DFT results

With SevenNet-0 (machine-learned potential), we obtain for NbZrHfN3 (11-20) (space group P3m1) (7.9 Å film) a surface formation energy of 1.95 J m⁻².
With DFT (LDA), we obtain for SnAlSrH (space group P3m1) a calculated E_g^dir of 1.233 eV.
Calculations on a sheet of SnO (space group Pmn21) (4 layers) with rev-vdW-DF2 yield a calculated band-gap energy of 1.68 eV. In experiments on SnO (P4/nmm), the optical gap is 4.2 eV (nanostructure, 1 layer, electron energy-loss onset).
With DFT-PBE, we obtain for Ge substituting for Al in InGaAlAs3 (space group Pmm2) (1 in 4) (remark: doubtful: it includes the strain energy of another functional's geometry) a ΔE_sub of 1.40 eV.
Calculations on WNbGe2Si2 (010) (space group Amm2) (4.7 Å film) with DFT-PBEsol yield a work function Φ of 4.52 eV.
With DFT-PBEsol, we obtain for a hydrogen-for-oxygen substitution in alpha-quartz SiO2 (space group P3_121) (1 in 18) (remark: doubtful) a maximum local spin moment of 0.072 Bohr magnetons.
With DFT (LDA), we obtain for monoclinic NaOH (010) (8.4 Å film) (remark: doubtful: it includes the strain energy of another functional's geometry) a surface formation energy of 0.50 J m⁻².
With DFT (r2SCAN), we obtain for the (11-20) surface of VMoN2 (space group P-6m2) (6.9 Å film) an electronic density of states near the Fermi level (within about 0.2 eV) of 0.543 states/eV per atom.
With HSE06@PBE, we obtain for the (001) surface of CdBiS2Cl (space group Pnma) (6.3 Å film) an ionization potential (IP) of 6.11 eV.
Calculations on Hf4Sn2SiGeO16 (space group P-4m2) with DFT-PBEsol yield a harmonic average of the effective mass of holes over crystal directions of 1.511 m₀ and a highest zone-center phonon frequency of the computed cell of 955.1 1/cm.
Calculations on a carbon-for-nitrogen substitution (next to 3 Al and 3 Sc) in AlSc2N3 (space group P-3m1) (1 in 12) with DFT-PBEsol yield a cell parameter a of 3.092 Å, a c of 7.501 Å, a mean dopant-site bond length (CN = 6) of 2.171 Å and a volumetric strain based on volume per atom of 1.099 %.
Calculations on a neutral Se vacancy (next to 1 Ga and 3 Li) in LiGaSe2 (space group R3m) (28-atom cell, from the pure elements) with AM05 (remark: doubtful: it includes the strain energy of another functional's geometry) yield an E_form of 1.14 eV.
With SevenNet-l3i5 (machine-learned potential), we obtain for collapsed tetragonal Fe2CaAs2 (101) (7.3 Å film) a surface formation energy of 0.92 J m⁻².
Calculations on tetragonal Ni2BaAs2 (100) (6.1 Å film) with DFT-PBEsol yield a mean nearest-neighbour distance of 2.490 Å, a film thickness measured between the outermost atomic centers of 4.614 Å and a minimum distance between any two atoms of 2.247 Å.
Calculations on a neutral native zirconium interstitial in fcc Zr (27-atom cell, from the pure elements) with DFT-PBEsol yield an E_form of 4.15 eV.
Calculations on a neutral selenium-site vacancy (site 4 of 4) in ReMoS2Se2 (space group P1) (24-atom cell) with PBE+D3(BJ) (remark: doubtful: the cells may differ in a second way, such as a distortion that only some of them made, so their differences needn't come from the stated change) yield an electronic density of states near the Fermi level (within about 0.4 eV) of 0.325 states/eV per atom.
With DFT (LDA), we obtain for a (001) thin film of InCuNa2P2 (about 7 Å thick, with K for the outermost Na) (remark: doubtful) a work function Φ of 0.56 eV.
Calculations on rock-salt ScSe with DFT-PBE yield a cell parameter a of 5.469 Å, a crystallographic density D_x of 5.033 g/cm3, a mean nearest-neighbour distance of 2.734 Å and a minimum distance between any two atoms of 2.734 Å. When ScSe (Fm-3m) is measured, a = 5.398 Å (NaCl type, 298 K).
With DFT (r2SCAN), we obtain for a (010) thin film of Au2K2GeSe4 (about 10 Å thick (on the ordered crystal's own axes)) an EA of 3.59 eV.
With DFT-PBE, we obtain for NiCoGeSi (100) (space group P2_1) (9.2 Å film) a mean nearest-neighbour distance of 2.301 Å, a film thickness measured between the outermost atomic centers of 8.518 Å and a minimum distance between any two atoms of 2.217 Å.
Calculations on a neutral sulfur-on-molybdenum antisite in a sheet of MoWS4 (36-atom cell) with hybrid DFT (HSE06) yield a calculated HOMO-LUMO gap of 0.821 eV.
Calculations on MgSiO3 (100) (space group C2/m) (10.3 Å film) with DFT-PBE yield an ionization potential (IP) of 6.46 eV.
With DFT-PBEsol, we obtain for CeLaAl2Si2 (space group Imm2) an electronic density of states near the Fermi level (within about 0.2 eV) of 1.353 states/eV per atom, a degree of spin polarisation around E_F of 77.28 % and a maximum local spin moment of 0.768 Bohr magnetons.
With PBEsol+D3(BJ), we obtain for a neutral germanium-site vacancy in tetragonal GeO2 (48-atom cell) (remark: doubtful: the moment doesn't fit the electron count, so bands are partly filled on this k-mesh) a net μ_spin per cell of 3.691 Bohr magnetons and a maximum local spin moment of 0.486 Bohr magnetons.